We ran HSE06 (relaxed in HSE06) on H interstitial in an amorphous Ga-Zn mixed oxide (Ga:Zn = 5:1 by moles of metal) (E_F − E_CBM = 0, Δμ = 0 with respect to ½H2) (remark: a learned potential made the glass; not checked against measurements; some of its traps are shallow in r2SCAN, and may ionise in a larger cell) and found that its formation energy standard deviation among defect sites, charge -1 is 0.30 eV.
When a N vacancy (V_N) in orthorhombic Si2N2O (disilicon dinitride oxide) [#36] (overall spin moment 0 μB when the defect charge is +1, 1 μB when it is 0) is calculated with r²SCAN (remark: the same atoms are lower as another defect; such values missed their lab check), the lattice relaxation energy in charge state +1, starting from the relaxed structure of charge state 0 is 1.27 eV, the mean number of phonons emitted (Huang–Rhys factor) on relaxing in charge state +1 from the charge 0 geometry is 37, the effective phonon energy ħΩ in charge state +1, along the +1/0 configuration coordinate is 29 meV, the lattice relaxation energy in charge state 0, starting from the relaxed structure of charge state +1 is 1.44 eV, the mean number of phonons emitted (Huang–Rhys factor) on relaxing in charge state 0 from the charge +1 geometry is 37 and the effective phonon energy ħΩ in charge state 0, along the +1/0 configuration coordinate is 34 meV.
When the 180° domain wall on (10-10) in wurtzite InN (the zigzag inversion boundary IDB*) is calculated with r²SCAN+rVV10 (remark: not checked against measurements; one structure has almost no gap; small changes of the gap are unreliable), the calculated VBM–CBM gap (of a single domain, on the supercell's k-mesh) is 0.07 eV, the calculated VBM–CBM gap (with the walls, on the supercell's k-mesh) is 0.08 eV, the VBM position relative to the single-domain VBM is 0.01 eV and the CBM shift with respect to the single domain is 0.02 eV.
When a vacancy of Al in θ-Al2O3 [C2/m] (charge -1, spin 1, on the Al site with 4 O at a mean 1.77 Å, about C2h symmetry, nucleus: Al with 4 O at 1.73 to 1.80 Å, 3.2 Å from the atom with the most spin, mean of 2 alike) is calculated with r²SCAN on HSE06 geometries (remark: the sign means little, as η is near 1), the e²qQ/h of ²⁷Al is -5.07 MHz.
When the reaction Cl* + H* → HCl(g) (recombinative desorption) at neighbouring atoms of two dimers in one row (Ge-Cl and Ge-H) on H-passivated Ge0.875Sn0.125(001)-2×1, except at the reaction site, pseudomorphic to Ge with −1.9% in-plane strain (surface supercell of 2.56 nm²) is calculated with HSE06-D3(BJ)//r²SCAN+rVV10 (remark: r2SCAN+rVV10 missed its lab check on barriers; one random arrangement of the alloy; the saddle may be that of another motion), the activation energy is 2.00 eV, the reverse activation barrier measured from the adsorbed final state is 0.03 eV and the overall energy barrier including desorption (largest rise from any state to a later one) is 2.16 eV.
We ran LAK on r²SCAN geometries on Si (Fd-3m) with As on 0.781% of the Si sites (3.9×10²⁰ cm⁻³) (periodic array of neutral dopants, at the undoped r2SCAN lattice, no spin-orbit coupling) (remark: not checked against measurements) and found that its rms electron–impurity matrix element times supercell volume at momentum transfer 0.58 Å⁻¹, 0.04 eV from the band edge is 32 eV Å³.
When the gas-phase EI fragmentation AlCl2(NH2) + e⁻ → [AlCl(NH2)]⁺ + Cl + 2e⁻ is calculated with PBE0-D3(BJ)//ωB97X-D3(BJ) (remark: not checked against measurements), the minimum energy thermochemically required for the reaction at 0 K is 12.34 eV.
When one W atom on free-standing monolayer 1T-PtS2 with one S vacancy in the upper face is calculated with HSE06+rVV10 on r²SCAN+rVV10 geometries (remark: the same calculation in r2SCAN+rVV10 missed its lab check; a lower state that displaces an atom of the sheet isn't counted), the maximum binding energy over all sites, relative to the free atom (positive = bound) is 5.80 eV.
We ran r²SCAN-D4//ωB97X-D3(BJ) on the gas-phase dissociation Ru(CO)4(NMe3) → Ru(CO)4 + NMe3 (remark: not checked against measurements) and found that its BDE at 0 K is 1.11 eV.
We ran rev-vdW-DF2//r²SCAN+rVV10 on C2H4 adsorbed on a free monolayer of MoS2, with one top S in 16 missing (coverage 0.72 per nm², intact) (remark: not checked against measurements) and found that its adsorption energy (negative if bound) is -0.23 eV.
As measured, V3CAs (Cmcm) has a = 3.128, b = 10.14, c = 7.699 Å (diffraction, on the paper's own axes). When orthorhombic V3CAs [#63] (lattice constants a < c < b) is calculated with r²SCAN, the lattice parameter along the a axis is 3.129 Å, the b is 10.023 Å and the c-axis length is 7.636 Å.
When the band of the antisymmetric C-H stretch of CH3 bonded to N (the higher in wavenumber of 2 such; one mode per cell) at the reacting site after the step O-Hf(C5H5)(NMe2)2* → O-HfH(C5H5)(NMe2)* + MeN=CH2 (earlier: HfCp(NMe2)3 binds at O-H and loses NMe2 as HNMe2) on α-cristobalite SiO2(101) with 4.9 single silanols per nm² (1.6 nm² cell) is calculated with GGA-PBEsol (remark: not checked against measurements; the product may have lower forms; rough, from few k-points), the infrared intensity per cell, sum of the two in-plane polarizations is 9.3 km/mol.
When single K atom on S-deficient freestanding monolayer 1T-HfS2, one S atom removed from the top surface (transition-state structure for through-plane migration across the sheet) is calculated with r²SCAN+rVV10 (remark: the spin state depends on the k-mesh), the Hirshfeld-partitioned spin magnetization on K is 0.00 Bohr magnetons and the net spin magnetization is 1 Bohr magnetons.
We ran HSE06 + Boltzmann transport with a constant mean free path on alpha-molybdenum digermanide (r2SCAN cell and atomic positions, with c > a > b) (remark: the same calculation in r2SCAN missed its lab check; its Fermi surface is small, so slight doping could change this greatly) and found that its apparent carrier conc. n_Hall at 295 K (from magnitude of avg. R_H) is 0.535 ×10²² cm⁻³ and its Hall mobility at 295 K normalized to a 1 nm mean free path is 0.657 cm² V⁻¹ s⁻¹.
We ran r²SCAN on a Ga atom (with a share of the trapped electrons; neighbours O at 1.84, 1.93 and 1.95 Å; nearest metal Zn at 2.40 Å; 3.74 Å from the defect) at an O vacancy holding one H (charge -1; as H on metal; the missing O was bonded to 1 Ga and 3 Zn; nearest metals Ga at 1.7 Å, Zn at 1.8 Å, Zn at 2.1 Å, Ga at 3.7 Å and In at 3.7 Å) in low-density amorphous InGaZnO4 (4.75 g/cm³) (remark: a learned potential made the glass; it may ionize in a larger cell; metals trap two of the electrons, and in HSE06 such forms are almost never as stable as charge +1) and found that its sphere-projected s population difference for the same atom (defective minus defect-free) is 0.11.
We ran ωB97M-V//r²SCAN+rVV10 on SiH2(NHtBu)2 adsorbed on Si(111), with one H on each top Si atom (adsorbed without dissociation, 0.65/nm²) (remark: not checked against measurements) and found that its adsorption energy (negative if bound) is -0.60 eV.
When the reaction Mo(NMe2)4 → Mo(NMe2)3* + NMe2* (with one of the surface's OH2 pulled off it and onto the Mo in the product's settled form; Mo(NMe2)4 = tetrakis(dimethylamido)molybdenum) on a-Ta2O5 (4.7 OH/nm²) (supercell area of 1.27 nm²) is calculated with optB88-vdW//r²SCAN+rVV10 (remark: not checked against measurements; one patch of a glass that a learned potential made; the slab has a lower form), the ΔE, separated reactants → adsorbed products, annealed surface is -1.62 eV.
When the reaction Hf(NMe2)4 → Hf(NMe2)3* + NMe2* (Hf(NMe2)4 = tetrakis(dimethylamido)hafnium) at a full inhibitor layer of pyrrole (bound by pyrrole → C4H4N* + ½ H2; 4.7 per nm²), less one molecule per cell, on clean (110) facet of W (supercell area of 1.48 nm²) is calculated with r²SCAN+rVV10, the transition-state Hf–N distance (reacting atoms) is 2.96 Å and the transition-state N–W distance (reacting atoms) is 2.29 Å.
We ran PBE0-D3(BJ)//ωB97X-D3(BJ) on the gas-phase dissociative electron attachment e⁻ + ZnCl2(NMe3) → ZnCl(NMe3)⁻ (as loosely held pieces) + Cl (remark: not checked against measurements) and found that its minimum energy thermochemically required for the reaction at 0 K is 3.08 eV.
When the elementary step Al(CH3)2F* + * → Al(CH3)2* + F* on Mo(110) is calculated with harmonic transition-state theory on r²SCAN+rVV10//rev-vdW-DF2 (remark: the same calculation in rev-vdW-DF2 missed its lab check on barriers; a pose with a barely broken bond is lower), the base-10 logarithm of the forward reaction rate constant in s⁻¹ at 200 °C is 7.6, the base-10 logarithm of the forward reaction rate constant in s⁻¹ at 300 °C is 8.6 and the base-10 logarithm of the forward reaction rate constant in s⁻¹ at 400 °C is 9.3.
When the reaction HfCp2Cl2 → Hf(C5H5)2Cl* + Cl* (HfCp2Cl2 = dichlorobis(cyclopentadienyl)hafnium) on Cu2O(100) with 5.6 bridging OH per nm² (a model of copper's native oxide) (1.43 nm² cell) is calculated with optB88-vdW//r²SCAN+rVV10 (remark: not checked against measurements), the ΔE, separated reactants → adsorbed products, annealed surface is -1.18 eV.
We ran PBE0-D3(BJ)/SMD//B3LYP-D4 on Si-H bond cleavage in Si(GeH3)F2-H (SiGe cluster model) by aqueous HF2⁻ (3 additional explicit water molecules, 1 M etchant, associative mechanism) (remark: this method missed its lab check; in ωB97M-V/SMD it lies below a neighboring minimum, so is no barrier from that side) and found that its Gibbs free energy change at 25 °C from the separated reactants to transition state 1 (Si-F bond-forming step) is 27.9 kJ mol⁻¹.
We ran rev-vdW-DF2 on AlH3* + CuI* → AlH3I* + Cu* on θ-CuAl2(001) (Al termination) and found that its length of the breaking Cu-I bond in the transition state is 3.60 Å, its Al–I distance in the transition state, forming bond is 3.92 Å, its absolute value of the transition-state imaginary frequency, frozen slab is 27 cm-1 and its zero-point energy correction to the forward activation energy is 0.00 eV.
When an O atom (bonded to 3 In; 3.41 Å from the defect) at an O vacancy holding one H (charge +1; as H on metal; the missing O was bonded to 4 In; nearest metals In at 2.0 Å, In at 2.1 Å, In at 2.4 Å, In at 2.4 Å and In at 3.7 Å) in amorphous form of In2O3 is calculated with r²SCAN (remark: such values missed their lab check; a learned potential made the glass), the C_Q(¹⁷O) is 3.67 MHz and the electric-field-gradient (EFG) asymmetry η is 0.49.